DFT results

[HSE06 hybrid DFT] Mg₃WN₄ [C2/m]: mean distance from W to its 4 nearest neighbours = 1.880 Å
[HSE06 hybrid DFT] ZrTiFe2 [P4/mmm], V substituting for Ti, 1 in 8: substitution energy = 1.28 eV
[MACE-MPA-0 (machine-learned potential)] GeSi₅ [P6̄m2], neutral vacancy on the silicon sublattice (site 5 of 5), supercell of 48 atoms, under silicon-rich conditions (remark: doubtful: the cell, or its vacuum, may be too small for this result): defect formation energy = 2.87 eV
[HSE06 hybrid DFT] Co₄NiCu [P3m1], iron-for-cobalt substitution (site 4 of 8), 12.5% Fe substitution (remark: doubtful: the run may have ended in a false, metastable or unconverged electronic or spin state): density of states within about 0.4 eV of the Fermi level = 0.418 states/eV per atom, spin polarisation near the Fermi level = -48.03 %, net spin moment of the cell = 18.36 μB, largest spin moment on one atom = 3.155 μB
[HSE03] Rh₃Cu [I4/mmm], (100)-oriented surface, 5.6 Å thick: work function = 4.84 eV
[DFT (PBEsol)] ordered Zr₀.₂₅Ti₀.₇₅Fe [P4/mmm], neutral zirconium on the iron site, supercell of 32 atoms (remark: doubtful): density of states within about 0.4 eV of the Fermi level = 0.638 states/eV per atom
[DFT-LDA] NbV₃O₈ [Pm] (remark: doubtful: it includes the strain energy of another functional's geometry): energy of formation = -2.78 eV per atom
[rVV10] CoPt₃Se₈ [R3̄m]: volume = 22.3 Å³ per atom
[HSE06 hybrid DFT] LaRh₆Ge₃As [P6̄m2], gallium-for-germanium substitution, 1 out of 9: density of states within about 0.4 eV of the Fermi level = 0.264 states/eV per atom
[r2SCAN meta-GGA] Ag₅Al₄ [I4/mmm]: density = 7.279 g/cm³, mean distance to the nearest neighbour = 2.809 Å, lattice constant a = 8.617 Å, lattice constant c = 3.977 Å, mean distance from Ag to its 12 nearest neighbours = 2.862 Å
[PET-MAD-S 1.6 (machine-learned potential)] MgPt3 [Pm-3m]: volume = 15.2 Å³ per atom [experimental value: MgPt3 (P4/mmm): volume = 14.00 Å³/atom (diffraction)]
[r²SCAN+rVV10] Ba₂CoPtO₆ [Fm3̄m], cadmium-for-cobalt substitution, 1 out of 4 (remark: not the ground state; doubtful: the run may have ended in a false, metastable or unconverged electronic or spin state): substitution energy = 1.14 eV